Ti5C2N3 (I4/mmm), +1.5% uniaxial strain along [001] by PBE -> unit-cell parameter a 3.019 Å, unit-cell parameter c 21.74 Å, density ρ 5.119 g/cm³, nearest-neighbor distance averaged over all atoms 2.135 Å, minimum distance from C to its nearest neighbors 2.134 Å, distance from carbon to the furthest atom in its first coordination sphere 2.180 Å
LiBC (P63/mmc) by PBE -> unit-cell parameter a 2.749 Å, unit-cell parameter c 7.023 Å, density ρ 2.151 g/cm³, nearest-neighbor distance averaged over all atoms 1.847 Å; vs experiment: a = 2.75, c = 7.054 Å (Rietveld refinement of powder diffraction)
rhombohedral C3Hf2NTi2 (R3m, rhombohedral), +1.6% strain applied along the [1-100] axis by PBE -> unit-cell parameter a 3.212 Å, unit-cell parameter c 30.79 Å, density ρ 9.193 g/cm³, nearest-neighbor distance averaged over all atoms 2.216 Å, minimum distance from Ti to its nearest neighbors 2.158 Å, distance from titanium to the furthest atom in its first coordination sphere 2.294 Å
KNaGa2Te4 (I422), +2% uniaxial strain along [110] by PBEsol -> unit-cell parameter a 8.345 Å, unit-cell parameter c 6.826 Å, density ρ 4.976 g/cm³, nearest-neighbor distance averaged over all atoms 2.842 Å, minimum distance from Ga to its nearest neighbors 2.649 Å, distance from gallium to the furthest atom in its first coordination sphere 2.657 Å
orthorhombic Co5IrMoTa (Amm2, orthorhombic) by PBE -> unit-cell parameter a 4.183 Å, unit-cell parameter b 5.257 Å, unit-cell parameter c 9.011 Å, density ρ 12.80 g/cm³, nearest-neighbor distance averaged over all atoms 2.527 Å, minimum distance from Ir to its nearest neighbors 2.492 Å
orthorhombic BaO6SrTi2 (Imm2, orthorhombic) by PBEsol -> unit-cell parameter a 5.589 Å, unit-cell parameter b 7.854 Å, unit-cell parameter c 5.603 Å, density ρ 5.626 g/cm³, nearest-neighbor distance averaged over all atoms 2.063 Å, minimum distance from Ti to its nearest neighbors 1.881 Å
MgCdS2 (R3m), +2% biaxial strain in the (0001) plane by PBEsol -> unit-cell parameter a 4.146 Å, unit-cell parameter c 19.48 Å, density ρ 3.451 g/cm³, nearest-neighbor distance averaged over all atoms 2.479 Å, minimum distance from Mg to its nearest neighbors 2.447 Å, distance from magnesium to the furthest atom in its first coordination sphere 2.488 Å
orthorhombic As3In5P2 (Imm2, orthorhombic), (010) plane strained biaxially by +1% by PBE -> unit-cell parameter a 4.354 Å, unit-cell parameter b 21.42 Å, unit-cell parameter c 6.149 Å, density ρ 4.985 g/cm³, nearest-neighbor distance averaged over all atoms 2.627 Å, minimum distance from In to its nearest neighbors 2.595 Å